Calculated properties

We ran PBE+D3(BJ) on Bi4Se3S3 (P2/m) and found that its density is 7.210 g/cm³, its mean distance to the nearest neighbour is 2.811 Å, its lattice constant a is 7.046 Å, its lattice constant b is 4.076 Å, its lattice constant c is 9.640 Å and its β of the conventional cell is 103.5 °. When PtIrPd₂Ge₂Si₂ (Pm) is calculated with GGA-PBEsol, the density is 10.97 g/cm³, the mean distance to the nearest neighbour is 2.434 Å, the lattice constant a is 5.598 Å, the lattice constant b is 3.561 Å, the lattice constant c is 6.085 Å and the β of the conventional cell is 90.33 °. We ran GGA-PBEsol on CsNaBeF₄ (P6₃) and found that its density is 3.220 g/cm³, its mean distance to the nearest neighbour is 1.861 Å, its lattice constant a is 5.539 Å, its lattice constant c is 9.351 Å and its mean distance from Cs to its 9 nearest neighbours is 3.109 Å. When NbVW2S7Se (Pm) is calculated with PBE+D3(BJ), the density is 6.358 g/cm³, the mean distance to the nearest neighbour is 2.402 Å, the lattice constant a is 5.553 Å, the lattice constant b is 3.201 Å, the lattice constant c is 11.97 Å and the β of the conventional cell is 90.02 °. We ran GGA-PBEsol on Ba₂SnAs₂ (Cmc2₁) and found that its density is 5.675 g/cm³, its mean distance to the nearest neighbour is 2.909 Å, its lattice constant a is 4.311 Å, its lattice constant b is 20.94 Å, its lattice constant c is 7.044 Å and its mean distance from Sn to its 4 nearest neighbours is 2.915 Å. We ran GGA-PBEsol on tetragonal CsHF₂ and found that its density is 3.985 g/cm³, its mean distance to the nearest neighbour is 1.627 Å, its lattice constant a is 6.103 Å, its lattice constant c is 7.693 Å and its mean distance from Cs to its 8 nearest neighbours is 3.062 Å. Experiment gives it a density of 3.86 g/cm³ and a = 6.14, c = 7.84 Å (α, 313 K). We ran GGA-PBEsol on Ga₄As₃N (P4̄3m) and found that its density is 5.548 g/cm³, its mean distance to the nearest neighbour is 2.199 Å, its lattice constant a is 5.371 Å, its mean distance from As to its 4 nearest neighbours is 2.426 Å and its mean distance from N to its 4 nearest neighbours is 2.062 Å. We ran GGA-PBEsol on GaAl4As2P3 (P1) and found that its density is 3.272 g/cm³, its mean distance to the nearest neighbour is 2.385 Å, its lattice constant a is 5.548 Å, its lattice constant b is 6.792 Å, its lattice constant c is 6.796 Å and its mean distance from As to its 4 nearest neighbours is 2.449 Å. We ran DFT-LDA on Pt₂ZnHgSi₄ (P3̄m1) and found that its density is 9.301 g/cm³, its mean distance to the nearest neighbour is 2.484 Å, its lattice constant a is 3.907 Å, its lattice constant c is 10.38 Å, its mean distance from Zn to its 8 nearest neighbours is 2.627 Å and its mean distance from Hg to its 8 nearest neighbours is 2.849 Å. We ran PBE+D3(BJ) on HfZrCl₈ (P2) and found that its density is 3.312 g/cm³, its mean distance to the nearest neighbour is 2.389 Å, its lattice constant a is 6.209 Å, its lattice constant c is 6.343 Å, its β of the conventional cell is 108.6 ° and its mean distance from Hf to its 6 nearest neighbours is 2.484 Å. When alpha-quartz SiO2 (P3221) is calculated with GGA-PBE, the density is 2.476 g/cm³, the mean distance to the nearest neighbour is 1.625 Å, the lattice constant a is 5.029 Å, the lattice constant c is 5.518 Å and the mean distance from Si to its 4 nearest neighbours is 1.627 Å. As measured, it has a density of 2.65 g/cm³ (β-quartz (low-temperature form, trigonal), 293 K) and a = 4.914, c = 5.405 Å (α-quartz). We ran GGA-PBE on Ga₂Al₂As₃P (Fmm2) and found that its density is 4.075 g/cm³, its mean distance to the nearest neighbour is 2.428 Å, its lattice constant a is 8.033 Å, its lattice constant b is 8.034 Å, its lattice constant c is 11.35 Å and its mean distance from As to its 4 nearest neighbours is 2.478 Å. We ran GGA-PBEsol on SrCd₃F₈ (Pm3̄m) and found that its density is 5.789 g/cm³, its mean distance to the nearest neighbour is 2.364 Å, its lattice constant a is 5.490 Å, its mean distance from Cd to its 8 nearest neighbours is 2.357 Å and its mean distance from Sr to its 8 nearest neighbours is 2.440 Å. When Ru₉Hg₃B₂C (P3̄m1) is calculated with GGA-PBE, the density is 12.10 g/cm³, the mean distance to the nearest neighbour is 2.227 Å, the lattice constant a is 5.845 Å, the lattice constant c is 7.163 Å, the mean distance from C to its 6 nearest neighbours is 2.039 Å and the mean distance from B to its 6 nearest neighbours is 2.081 Å. We ran GGA-PBE on In₃GaAs₄ (P4̄3m) and found that its density is 5.270 g/cm³, its mean distance to the nearest neighbour is 2.581 Å, its lattice constant a is 6.082 Å and its mean distance from In to its 4 nearest neighbours is 2.670 Å. When ZrV2C3 (Immm) is calculated with GGA-PBEsol, the density is 6.292 g/cm³, the mean distance to the nearest neighbour is 2.105 Å, the lattice constant a is 3.045 Å, the lattice constant b is 4.362 Å, the lattice constant c is 9.105 Å and the mean distance from Zr to its 6 nearest neighbours is 2.220 Å. When W₂Al₂BiSb (Amm2) is calculated with GGA-PBE, the density is 11.49 g/cm³, the mean distance to the nearest neighbour is 2.803 Å, the mean distance from Bi to its 10 nearest neighbours is 2.919 Å and the mean distance from Sb to its 10 nearest neighbours is 2.910 Å. When Li₉PN₂ (R3̄m) is calculated with GGA-PBEsol, the density is 1.247 g/cm³, the mean distance to the nearest neighbour is 1.995 Å, the lattice constant a is 6.728 Å, the lattice constant c is 12.38 Å, the mean distance from N to its 8 nearest neighbours is 2.125 Å and the mean distance from P to its 8 nearest neighbours is 2.349 Å. When Al3GaSbAs3 (R3m) is calculated with r²SCAN, the density is 4.229 g/cm³, the mean distance to the nearest neighbour is 2.495 Å, the lattice constant a is 8.207 Å, the lattice constant c is 10.04 Å, the mean distance from Al to its 4 nearest neighbours is 2.512 Å and the mean distance from Ga to its 4 nearest neighbours is 2.517 Å. We ran GGA-PBE on α-Ti₂O₃ and found that its density is 4.535 g/cm³, its mean distance to the nearest neighbour is 2.022 Å, its lattice constant a is 5.101 Å, its lattice constant c is 14.01 Å and its mean distance from Ti to its 6 nearest neighbours is 2.050 Å. When Ti2O3 (R-3c) is measured, the density is 4.49 g/cm³ (corundum) and a = 5.148, c = 13.636 Å (298 K). We ran GGA-PBE on Ca₉Sn₂GeO₃ (P3̄m1) and found that its density is 3.566 g/cm³, its mean distance to the nearest neighbour is 2.603 Å, its lattice constant a is 6.810 Å, its lattice constant c is 8.334 Å, its mean distance from Sn to its 12 nearest neighbours is 3.412 Å and its mean distance from Ge to its 12 nearest neighbours is 3.389 Å. When InGaS2 (Pmn21) is calculated with GGA-PBEsol, the density is 4.839 g/cm³, the mean distance to the nearest neighbour is 2.382 Å, the lattice constant a is 3.770 Å, the lattice constant b is 4.466 Å, the lattice constant c is 10.14 Å and the mean distance from In to its 4 nearest neighbours is 2.571 Å. We ran GGA-PBE on Ga₂AlInO₆ (Cm) and found that its density is 5.401 g/cm³, its mean distance to the nearest neighbour is 1.872 Å, its lattice constant a is 12.73 Å, its lattice constant b is 3.136 Å, its lattice constant c is 5.957 Å and its β of the conventional cell is 102.8 °. We ran GGA-PBE on Nb₈As₇P (P1) and found that its density is 7.706 g/cm³, its mean distance to the nearest neighbour is 2.597 Å, its lattice constant a is 6.345 Å, its lattice constant b is 6.903 Å, its lattice constant c is 6.923 Å and its mean distance from P to its 6 nearest neighbours is 2.573 Å. We ran GGA-PBEsol on SnSiO₄ (P2) and found that its density is 3.927 g/cm³, its mean distance to the nearest neighbour is 1.714 Å, its lattice constant a is 5.751 Å, its lattice constant b is 4.994 Å, its lattice constant c is 9.314 Å and its β of the conventional cell is 91.69 °. We ran GGA-PBEsol on InGaAsN (Pmc2₁) and found that its density is 6.121 g/cm³, its mean distance to the nearest neighbour is 2.140 Å, its lattice constant a is 3.807 Å, its lattice constant b is 6.526 Å, its lattice constant c is 5.973 Å and its mean distance from N to its 4 nearest neighbours is 2.094 Å. We ran GGA-PBEsol on Ni2PdSb4 (C2/m) and found that its density is 8.729 g/cm³, its mean distance to the nearest neighbour is 2.625 Å, its lattice constant a is 12.53 Å, its lattice constant b is 4.070 Å, its lattice constant c is 5.506 Å and its β of the conventional cell is 105.5 °. When Cd₂HgZn₅S₈ (Pm) is calculated with DFT-LDA, the density is 5.074 g/cm³, the mean distance to the nearest neighbour is 2.332 Å, the lattice constant a is 6.760 Å, the lattice constant b is 3.851 Å, the lattice constant c is 12.68 Å and the β of the conventional cell is 90.08 °. When Al₂In₂P₂AsSb (Pmm2) is calculated with GGA-PBEsol, the density is 4.431 g/cm³, the mean distance to the nearest neighbour is 2.486 Å, the lattice constant a is 4.181 Å, the lattice constant b is 8.277 Å, the lattice constant c is 5.872 Å and the mean distance from In to its 4 nearest neighbours is 2.619 Å. When HfMn3Fe3SiGe5 (P2) is calculated with GGA-PBEsol, the density is 8.824 g/cm³, the mean distance to the nearest neighbour is 2.475 Å, the lattice constant a is 4.941 Å, the lattice constant b is 7.959 Å, the lattice constant c is 4.960 Å and the β of the conventional cell is 119.5 °. We ran GGA-PBE on Zn3CdO4 (Pm-3m) and found that its density is 6.930 g/cm³, its mean distance to the nearest neighbour is 2.235 Å, its lattice constant a is 4.469 Å, its mean distance from Cd to its 6 nearest neighbours is 2.235 Å and its mean distance from Zn to its 6 nearest neighbours is 2.235 Å. When Zr₄Co₂FeNiIn₂ (Amm2) is calculated with GGA-PBEsol, the density is 8.318 g/cm³, the mean distance to the nearest neighbour is 2.615 Å, the lattice constant a is 3.264 Å, the lattice constant b is 10.03 Å, the lattice constant c is 10.09 Å and the mean distance from Ni to its 9 nearest neighbours is 2.702 Å.